r²SCAN predicts that In2SbBi [P-4m2] has a lattice constant a of 4.706 Å, a c-axis lattice parameter of 6.661 Å, a D_calc of 6.308 g/cc and a mean nearest-neighbour distance of 2.870 Å.
r²SCAN predicts that O4SiSn [P-42_1m] has a lattice constant a of 4.463 Å, a c-axis lattice parameter of 5.912 Å, a D_calc of 5.944 g/cc and a mean nearest-neighbour distance of 1.829 Å.
r²SCAN gives CuAuIn2 [P4/mmm] (at 10 GPa) a lattice constant a of 3.495 Å, a c-axis lattice parameter of 5.643 Å, a D_calc of 11.81 g/cc, a mean nearest-neighbour distance of 2.779 Å and an average distance from the Cu site to its 8 nearest neighbors of 2.824 Å.
In experiments on Hf6PtAl2 (P-62m), a = 7.905, c = 3.344 Å (polycrystal, X-ray powder diffraction). r²SCAN predicts that Hf6PtAl2 [P-62m] has a lattice constant a of 7.917 Å, a c-axis lattice parameter of 3.338 Å, a D_calc of 12.10 g/cc and a mean nearest-neighbour distance of 2.830 Å.
r2SCAN+D3(BJ) predicts that MoBr6 [P-31m] has a lattice constant a of 6.352 Å, a c-axis lattice parameter of 5.798 Å, a D_calc of 4.716 g/cc, a mean nearest-neighbour distance of 2.463 Å, a shortest Br nearest-neighbour distance of 2.463 Å and a longest Br bond length in the first coordination shell of 2.463 Å.
r²SCAN gives Ag2CdGeTe4 [I-4] a lattice constant a of 6.427 Å, a c-axis lattice parameter of 12.51 Å, a D_calc of 5.856 g/cc, a mean nearest-neighbour distance of 2.692 Å and a mean nearest-neighbour (NN) distance of silver for a coordination number of 4 of 2.794 Å.
r²SCAN gives AsCaClSr [R3m] a lattice constant a of 4.399 Å, a c-axis lattice parameter of 20.82 Å, a D_calc of 3.400 g/cc and a mean nearest-neighbour distance of 3.006 Å.
r²SCAN gives BiO4Rb2Sb [C2] (uniaxial strain ε = +3% along [100]) a lattice constant a of 8.315 Å, a b-axis lattice constant of 8.576 Å, a c-axis lattice parameter of 5.814 Å, a D_calc of 5.507 g/cc, a mean nearest-neighbour distance of 2.225 Å and a shortest Bi nearest-neighbour distance of 2.088 Å.
r²SCAN gives AgAuCaSi2 [F222] a lattice constant a of 6.049 Å, a b-axis lattice constant of 6.045 Å, a c-axis lattice parameter of 10.32 Å, a D_calc of 7.059 g/cc, a mean nearest-neighbour distance of 2.593 Å and a mean nearest-neighbour (NN) distance of silicon for a coordination number of 5 of 2.518 Å.
Experimentally, PW (MnP-type orthorhombic, Pnma) has a = 5.722, b = 3.243, c = 6.211 Å (300 K, Pnma setting, powder X-ray diffraction, on the paper's own axes). Experimentally, unstrained PW (Pnma) has a density of 12.365 g/cm³ (X-ray). r²SCAN gives MnP-type PW (-2% biaxial strain parallel to (010)) a lattice constant a of 5.622 Å, a b-axis lattice constant of 3.329 Å, a c-axis lattice parameter of 6.083 Å, a D_calc of 12.53 g/cc, a mean nearest-neighbour distance of 2.437 Å and a shortest P nearest-neighbour distance of 2.437 Å.
Measurements on AgKSe (P4/nmm) find a = 4.52, c = 7.59 Å and a density of 4.84 g/cm³ (PbFCl type, X-ray density, X-ray diffraction). HSE gives AgKSe [P4/nmm] a lattice constant a of 4.543 Å, a c-axis lattice parameter of 7.695 Å, a D_calc of 4.725 g/cc and a mean nearest-neighbour distance of 2.989 Å.
r²SCAN gives Ge2PbTe3 [Cm] (-1% biaxial strain parallel to (001)) a lattice constant a of 7.541 Å, a b-axis lattice constant of 12.87 Å, a c-axis lattice parameter of 4.554 Å, a D_calc of 6.594 g/cc, a mean nearest-neighbour distance of 2.857 Å and a shortest Te nearest-neighbour distance of 2.802 Å.
r²SCAN gives MgSe3TeZn3 [Amm2] (-1.5% biaxial strain parallel to (001)) a lattice constant a of 4.074 Å, a b-axis lattice constant of 8.159 Å, a c-axis lattice parameter of 11.91 Å, a D_calc of 4.904 g/cc, a mean nearest-neighbour distance of 2.479 Å and a shortest Mg nearest-neighbour distance of 2.559 Å.
r²SCAN gives BaGeTeO6 [P-6c2] a lattice constant a of 5.109 Å, a c-axis lattice parameter of 11.67 Å, a D_calc of 5.459 g/cc and a mean nearest-neighbour distance of 1.998 Å.
Measurements on MoN4Zn3 (Pmn21) find a = 6.549, b = 5.673, c = 5.311 Å (295 K, diffraction, on the paper's own axes). r²SCAN predicts that wurtzite-derived MoN4Zn3 (-3% biaxial strain parallel to (001)) has a lattice constant a of 6.304 Å, a b-axis lattice constant of 5.454 Å, a c-axis lattice parameter of 5.420 Å, a D_calc of 6.204 g/cc, a mean nearest-neighbour distance of 1.905 Å and a shortest Mo nearest-neighbour distance of 1.851 Å.
r²SCAN gives Mn2Ni3RhSc2 [Fmmm] a lattice constant a of 6.606 Å, a b-axis lattice constant of 8.220 Å, a c-axis lattice parameter of 8.394 Å, a D_calc of 6.976 g/cc and a mean nearest-neighbour distance of 2.636 Å.